Within DFT-LDA, trigonal SrBaLi2Sb2 (#164) is found to have a computed minimum direct band gap of 0.910 eV. Within GGA-PBEsol, YTeCl (P4/nmm) is found to have a computed minimum direct band gap of 0.383 eV. In3PAsSb (P3m1) was studied in HISS, where its computed minimum direct band gap equals 0.274 eV. NaInS2 (I-42d) was studied in DFT-LDA, where its computed minimum direct band gap equals 1.760 eV. Experimentally, unstrained InP (zincblende, F-43m) has a band gap of 1.34 eV (300 K, direct). zinc-blende InP (F-43m) (+1.6% uniaxial strain along [110]) was studied in GGA-PBEsol, where its computed minimum direct band gap equals 0.479 eV. Within GLLB-SC, rhombohedral ordered Ge0.25Si0.75 (#160) is found to have a computed minimum direct band gap of 1.659 eV. Within HSE, CdAl4Sb4Te (R3m) is found to have a computed minimum direct band gap of 1.819 eV and a harmonic average of the effective mass of holes over crystal directions of 0.223 m₀. Within HSE, trigonal BiAlCsH (#156) is found to have a computed minimum direct band gap of 1.151 eV. Within HSE, trigonal Al2InP2As (#156) ((10-10) biaxial strain, ε = +4.5%) is found to have a computed minimum direct band gap of 1.053 eV. Within DD-RSH-CAM, Ba3Sn2O7 (Cmmm) (-1% biaxial strain in the (001) plane) is found to have a computed minimum direct band gap of 5.019 eV. AuAgCl6 (P312) (+1.12% shear strain between [0001] and [1-100]) was studied in PBE0, where its computed minimum direct band gap equals 1.586 eV. orthorhombic Cd5MgTe6 (#21) (+3% [010]/[001] shear strain) was studied in DD-r²SCANH, where its computed minimum direct band gap equals 2.082 eV. tetragonal SnZn2Te4 (#82) was studied in GGA-PBEsol, where its computed minimum direct band gap equals 0.381 eV. Within HSE, monoclinic Ga2Cu2Se3Te (#5) is found to have a computed minimum direct band gap of 1.316 eV. Within LC-ωPBE, trigonal ThNa2As2 (#164) ((11-20) biaxial strain, ε = +2.4%) is found to have a computed minimum direct band gap of 6.410 eV, an energy relative to the unstrained structure of 9.025 meV/atom and a mean in-plane stress (negative in compression) of 2.231 GPa. Within WC, Zn4S2SeTe (Pm) is found to have a computed minimum direct band gap of 0.820 eV. rhombohedral MgCN2 (#166) (uniaxial strain ∥ [0001]: +1%) was studied in DD-r²SCANH, where its computed minimum direct band gap equals 7.288 eV. Within PBEsol+U, rhombohedral AlZnScO4 (#160) (uniaxial strain ∥ [0001]: -1.2%) is found to have a computed minimum direct band gap of 3.601 eV. Within MS0, cubic Ba3AsBr3 (#221) is found to have a computed minimum direct band gap of 1.340 eV. Within HISS, rhombohedral Pb3Mg2S3Se2 (#166) is found to have a computed minimum direct band gap of 1.623 eV and a harmonic average of the effective mass of holes over crystal directions of 0.257 m₀. Within HSE, tetragonal Al4GaN2P3 (#119) is found to have a computed minimum direct band gap of 0.626 eV. orthorhombic TlCs2Cl3 (#71) ((001) biaxial strain, ε = +1.5%) was studied in GLLB-SC, where its computed minimum direct band gap equals 7.075 eV. In the lab, ZnS0.4Se0.6 (alloy, F-43m) shows a band gap of 2.83 eV (film, optical transmittance). Zn5S2Se3 (Imm2) (-2.4% uniaxial strain along [010]) was studied in GGA-PBEsol, where its computed minimum direct band gap equals 1.473 eV. monoclinic Tl2CaI4 (#12) was studied in rMGGAC, where its computed minimum direct band gap equals 3.357 eV.